formula, space group, method, formation enthalpy [eV atom⁻¹], experimental value
Co2 Hf2 Na5 O24 Tl1 V6, "C2/c, monoclinic", r2SCAN+U, -2.5, -
C2 O1 Ti3, "P3̄m1, trigonal", r²SCAN, -1.6, -
Ti3Pt4C2, R-3m, r²SCAN, -0.6, -
AgZn6AlTe2S6, Pmn21, r²SCAN, -0.8, -
S4 Sn1 Sr3, "Pmmm, orthorhombic", r2SCAN+rVV10, -2.0, -
Ac2 Cu1 Ga3, "P6/mmm, hexagonal", r²SCAN, -0.6, -
AgAlO2, Pna21, r²SCAN, -2.1, -
Mg20 O40 Pd1 Zr9, "C2/m, monoclinic", r²SCAN, -3.1, -
BiGaS3, Pm, r2SCAN+rVV10, -0.6, -
Ba4 Hf1 In2 La1 O10, "P4/mmm, tetragonal", r²SCAN, -2.9, -
B5 Hf2 Na1, "R3̄m, rhombohedral", r²SCAN, -0.8, -
LaY2In3O9, P63cm, HSE, -2.6, -
Mg2Co3Ni9P7, P-6, r²SCAN, -0.6, -
Br4 F8 Sn3, "P2₁/c, monoclinic", rev-vdW-DF2, -1.8, -
C1 Li1 N2 Na2, "P4/nmm, tetragonal", r2SCAN+rVV10, -0.5, -
Al2 C3 V5, "R3̄m, rhombohedral", r²SCAN, -0.6, -
Cs1 Sc3 Te5, "P2₁/m, monoclinic", r2SCAN+rVV10, -1.5, -
Al1 Ga2 Hg2 In1 S8, "P4̄, tetragonal", HSE06+D3, -0.7, -
Ce4 Ni1 Sb4, "P4̄3m, cubic", r²SCAN, -1.2, -
Cs1 Na1 Pt1 Te3, "P2₁/m, monoclinic", r2SCAN+rVV10, -0.7, -
Lu1 O4 Pa1, "I4₁/amd, tetragonal", HSE, -3.8, -
K1 N8 Ti6, "P2₁/m, monoclinic", GGA-PBEsol, -1.5, -
V4Mo3Tc, I4/mmm, r²SCAN, -0.2, -
La2Zn2SbAsO2, P2/m, HSEsol, -1.9, -
Fe2 Ge1 O7 Sr2, "P2₁, monoclinic", r2SCAN+U, -2.4, -
Ru2 Sc1, "Fd3̄m, cubic", r²SCAN, -0.4, -
Ba1 Ga1 N3 Ta1 Y1, "P2₁/m, monoclinic", GGA-PBEsol, -1.2, -
Sb1 Tc1 Ti1, "F4̄3m, cubic", r²SCAN, -0.2, -
Mo1 N4 Si2, "R3m, rhombohedral", r2SCAN+rVV10, -1.2, -
lead sulphide, "P6̄m2, hexagonal", r²SCAN, -0.6, PbS (Fm-3m): formation enthalpy -100 kJ/mol (298 K)
vulcanite (CuTe), Pmmn, vdW-DF-cx, 0.0, "formation enthalpy -23.19 kJ/mol (powder, 298 K, high-speed emf)"
Ca4 Re25, "I4̄3m, cubic", r²SCAN, 0.1, -